Computed values

Q: What does HSEsol give for the (100) surface of TiGeO4 (space group Pmn21) (7.3 Å film)?
A: The calculated band gap is 3.3 eV.

Task: estimate the TPSS result for Ge2BiSbTe5(010) surface (space group #8) (12.3 Å thick).
Answer: ionization potential 4.7 eV

Q: What does PBEsol give for orthorhombic ZnGeN2?
A: The volume is 11 Å³ per atom.
As measured, it has a volume of 11.40 Å³/atom (diffraction).

Task: estimate the PET-OMat-S (machine-learned potential) result for Ta5NbC6 (space group #10).
Answer: formation energy -0.6 eV per atom

Task: estimate the RPBE result for Li6ZnGa2 (space group #12).
Answer: density of states within about 0.4 eV of the Fermi level 0.368 states/eV per atom

Q: What does PBE0@PBE give for a free-standing 2D crystal of Sn2BiSb3Te8 (space group #6) (1 layer thick)?
A: The calculated smallest direct gap is 1.583 eV.

Q: What does PBE0 give for SnGeBi2Sb2Te8 (space group #3)?
A: The calculated band gap is 0.9 eV.

Task: estimate the PET-OMat-S+D3(BJ) (machine-learned potential) result for WMoSe2Te2 (space group Pm).
Answer: shear modulus (Hill average) 30.04 GPa, Young's modulus (Hill average) 75.11 GPa and Poisson's ratio (Hill average) 0.250

Task: estimate the PET-OMAD-S (machine-learned potential) result for TiTa2Si6 (space group #21).
Answer: shear modulus (Hill average) 118.6 GPa, Young's modulus (Hill average) 286.9 GPa, Poisson's ratio (Hill average) 0.210, longitudinal speed of sound in a polycrystal 6.546 km/s, transverse speed of sound in a polycrystal 3.966 km/s and elastic Debye temperature 539.5 K

Task: estimate the PBE result for diamond-cubic Ge(001) surface (8.6-Å-thick slab passivated with hydrogen).
Answer: calculated band gap 1.1 eV

Q: What does LDA give for ScInN2(10-10) surface (space group #166) (4.7 Å thick) (remark: doubtful: it includes the strain energy of another functional's geometry)?
A: The surface energy is 2.8 J/m².

Q: What does PBE give for In3AlN4 (space group #8)?
A: The density is 6.111 g/cm³, the mean distance to the nearest neighbour is 2.037 Å, the lattice constant a is 12.70 Å, the lattice constant b is 3.449 Å, the lattice constant c is 5.996 Å and the β of the conventional cell is 117.8 °.

Q: What does LDA give for Zr3CuPd3Si2 (space group P-62m)?
A: The density of states within about 0.4 eV of the Fermi level is 0.544 states/eV per atom.

Task: estimate the PBE+U result for a N_O center (site 6 of 10) in Ta3VO10 (space group #6) (10% N doping).
Answer: net spin moment of the cell 1 μB and largest spin moment on one atom 0.320 μB

Q: What does PBEsol give for NaAgSc2Te2Se2 (space group #123)?
A: The density of states within about 0.4 eV of the Fermi level is 0.282 states/eV per atom and the energy of mixing from NaAgSc2Te4 and NaAgSc2Se4 in the P4/mmm structure is 23.09 meV/atom.

Q: What does HSE06@PBE give for a free-standing 2D crystal of WMo3SSe7 (space group #8) (2 layers thick)?
A: The calculated band gap is 1.8 eV.